DFT results

We ran LDA on NbWMo2S8 (P-6m2) (at 1 GPa) and found that its volume is 17.0 Å3/atom. As measured, ZnV2O6 (C2/m) has a band gap of 2.09 eV (powder, diffuse reflectance). We ran GLLB-SC on brannerite-type zinc metavanadate (No. 12) and found that its computed bandgap is 3.57 eV. When BaFePO5 (No. 5) is calculated with PBE+U, the volume is 15.4 Å3/atom. We ran BLYP on ordered Ba0.8Ca0.2ZrO3 (No. 65) (remark: doubtful: it includes the strain energy of another functional's geometry) and found that its formation enthalpy is -3.51 eV/atom. We ran PBE on ordered W0.5Mo0.5N (No. 194) (+1.5% biaxial strain parallel to (0001)) and found that its a is 2.897 Å, its unit-cell edge length c is 11.43 Å, its density is 12.31 g/cm3, its mean nearest-neighbour distance is 2.189 Å, its minimum distance from N to its nearest neighbors is 2.179 Å and its distance from N to its farthest first-shell neighbor is 2.220 Å. We ran PBEsol on Cu2CdSnO4 (P-3m1) (at 10 GPa) and found that its total DOS at the Fermi energy is 0.374 states/eV per atom, its spin polarisation in the vicinity of the Fermi level is -35.99 % and its maximum local spin moment is 0.151 Bohr magnetons. When LaZn2 (Imma) is measured, the volume is 23.00 Å³/atom (diffraction). We ran PET-OMat-S (machine-learned potential) on LaZn2 (No. 74) and found that its volume is 22.5 Å3/atom. We ran LAK on TiSnS2Se2 (No. 156) (remark: doubtful: the gap is so narrow that the bands may be inverted) and found that its me* is 0.97 m0. In experiments on SnS2 (P-3m1), the formation enthalpy is -153.6 kJ/mol (298 K). When 2H-tin(IV) sulfide (No. 164) is calculated with PBE+D3(BJ), the formation enthalpy is -0.53 eV/atom. Measurements on HfN (Fm-3m) find a density of 13840 kg/m³ and a = 4.525 Å (rock-salt). We ran PBE on B1 hafnium mononitride and found that its density is 13.59 g/cm3, its mean nearest-neighbour distance is 2.274 Å, its a is 4.548 Å and its Hf-site bond length averaged over the 6 nearest neighbours is 2.274 Å. When cadmium metastannate (No. 155) (-1.5% biaxial strain parallel to (0001)) is calculated with r²SCAN, the energy relative to the unstrained structure is 5.667 meV/atom and the half-trace of the in-plane stress tensor (compression negative) is -4.730 GPa. When zinc germanium dinitride (No. 187) is calculated with LDA, the formation enthalpy is 0.41 eV/atom. When Cu3In2AlO6 (No. 12) (uniaxially strained by +4.5% along [001]) is calculated with PBE (remark: doubtful), the orientationally averaged effective hole mass (harmonic average) is 1.849 m0. We ran r²SCAN on InNa3Se2 (No. 47) (at p = 1 GPa) and found that its a is 4.045 Å, its unit-cell edge length c is 8.280 Å and its distance from Se to its farthest first-shell neighbor is 2.939 Å. We ran PBEsol on NaCsGeH6 (No. 216) and found that its volume is 15.2 Å3/atom. We ran r²SCAN+rVV10 on germanium(IV) selenide (No. 164) and found that its average DOS within approximately ±0.2 eV of the Fermi level is 0.124 states/eV per atom. When Mn3NiF8 (No. 111) is calculated with PET-OMat-S (machine-learned potential) (remark: doubtful; without LO-TO splitting), the top zone-centre optical mode is 448 1/cm. We ran PBE on TiWNa2S4 (No. 156) (at p = 1 GPa) and found that its a is 3.349 Å, its unit-cell edge length c is 15.50 Å, its density is 4.476 g/cm3, its mean nearest-neighbour distance is 2.508 Å and its average Na-site bond length (first coordination sphere) is 2.695 Å. When RuNi3Si4 (Pm) is calculated with GFN1-xTB (tight binding) (remark: without LO-TO splitting), the top zone-centre optical mode is 353 1/cm. When Hg3Sb2P4 (P-43m) is calculated with r²SCAN, the formation enthalpy is 0.42 eV/atom. We ran PBE on ordered GeS0.2Te0.8 (No. 8) and found that its volume is 26.8 Å3/atom. When ordered In0.2Ga0.8P (No. 44) (uniaxially strained by +3% along [100]) is calculated with SevenNet-0 (machine-learned potential), the volume is 22.1 Å3/atom. When Ba2NF (P-3m1) (+3% biaxial strain in the (0001) plane) is calculated with PBE, the static k value is 29.0. We ran PBE on VTiC2 (P4/mmm) and found that its formation enthalpy is -0.66 eV/atom.